At the r2SCAN level, CoMn2V3 (P4/mmm) shows a total magnetic moment per atom of 0.3 Bohr magnetons per atom.

According to r2SCAN, ScTiS (P4/nmm) has a total magnetic moment per atom of 0.0 Bohr magnetons per atom.

At the r²SCAN+U level, FeCuLa2O6 (P2_1/c) shows a total magnetic moment per atom of 0.3 Bohr magnetons per atom.

According to r2SCAN, ordered Zr2.5Ti0.5Ru2 (P4/mmm) has a total magnetic moment per atom of 0.0 Bohr magnetons per atom.

According to r²SCAN+U+rVV10, MoNaCsBr6 (P312) has a total magnetic moment per atom of 0.2 Bohr magnetons per atom.

At the r²SCAN+U level, Ce(HCO2)3 (R3m) shows a total magnetic moment per atom of 0.1 Bohr magnetons per atom.

According to r²SCAN+rVV10, OsRb6P4 (P6_3mc) has a total magnetic moment per atom of 0.0 Bohr magnetons per atom.

At the r2SCAN level, AlMoCo2 (P4/mmm) shows a total magnetic moment per atom of 0.0 Bohr magnetons per atom.

According to r2SCAN, V2Co9Ni (P4/mmm) has a total magnetic moment per atom of 0.9 Bohr magnetons per atom.

According to r2SCAN, Co2ScYGe2 (P-3m1) has a total magnetic moment per atom of 0.4 Bohr magnetons per atom.

According to r²SCAN+rVV10, CsKReS4 (P21/m) has a total magnetic moment per atom of 0.1 Bohr magnetons per atom.

According to r2SCAN, HfNpK2O6 (Fm-3m) has a total magnetic moment per atom of 0.0 Bohr magnetons per atom.

At the r2SCAN level, CrMnB4 (Immm) shows a total magnetic moment per atom of 0.0 Bohr magnetons per atom.

According to r²SCAN+U+rVV10, ordered Cs1.5K0.5MnBr4 (P-3m1) has a total magnetic moment per atom of 0.0 Bohr magnetons per atom.

At the r2SCAN level, distorted inverse spinel lithium copper vanadate shows a total magnetic moment per atom of 0.0 Bohr magnetons per atom. When it is measured, the saturation moment per atom is 0.1643 μB (single crystal, in a saturating field, along c, 1.3 K, pulsed-field magnetisation).

According to r²SCAN+U, GaFe2YSr2O7 (Cc) has a total magnetic moment per atom of 0.0 Bohr magnetons per atom.

At the r2SCAN level, La3CoAl3Ge2 (P-62m) shows a total magnetic moment per atom of 0.0 Bohr magnetons per atom.

At the r²SCAN+rVV10 level, PuCa4Se5 (I4/mmm) shows a total magnetic moment per atom of 0.0 Bohr magnetons per atom.

At the r²SCAN+rVV10 level, SnCr2Te4 (Fd-3m) shows a total magnetic moment per atom of 0.9 Bohr magnetons per atom.

At the r²SCAN+U level, CrAl2F9 (P-3m1) shows a total magnetic moment per atom of 0.0 Bohr magnetons per atom.

At the r2SCAN level, Pt5CrP (P4/mmm) shows a total magnetic moment per atom of 0.5 Bohr magnetons per atom.

According to r2SCAN, Ca2Mn3CuGe4 (P-4m2) has a total magnetic moment per atom of 0.4 Bohr magnetons per atom.

According to r2SCAN, Sc7P3 (P6_3mc) has a total magnetic moment per atom of 0.1 Bohr magnetons per atom.

According to r2SCAN, RbNiVS3 (P21/m) has a total magnetic moment per atom of 0.0 Bohr magnetons per atom.

At the r2SCAN level, Sc3HfAg2 (P4/mmm) shows a total magnetic moment per atom of 0.0 Bohr magnetons per atom.

According to r2SCAN, CoVNb (Imma) has a total magnetic moment per atom of 0.0 Bohr magnetons per atom.

At the r²SCAN+U level, InNiAtO6 (P4_2nm) shows a total magnetic moment per atom of 0.0 Bohr magnetons per atom.

According to r2SCAN, Fe4MnW (F-43m) has a total magnetic moment per atom of 2.0 Bohr magnetons per atom.

According to r2SCAN, PaLiNS (R-3m) has a total magnetic moment per atom of 0.0 Bohr magnetons per atom.

At the r2SCAN level, Mg2MnPd6 (P42/mnm) shows a total magnetic moment per atom of 0.5 Bohr magnetons per atom.

At the r²SCAN+rVV10 level, C18H12Br2MnN6 (P-1) shows a total magnetic moment per atom of 0.0 Bohr magnetons per atom.

According to r2SCAN, Hf4Co5Zn (P4/mmm) has a total magnetic moment per atom of 0.3 Bohr magnetons per atom.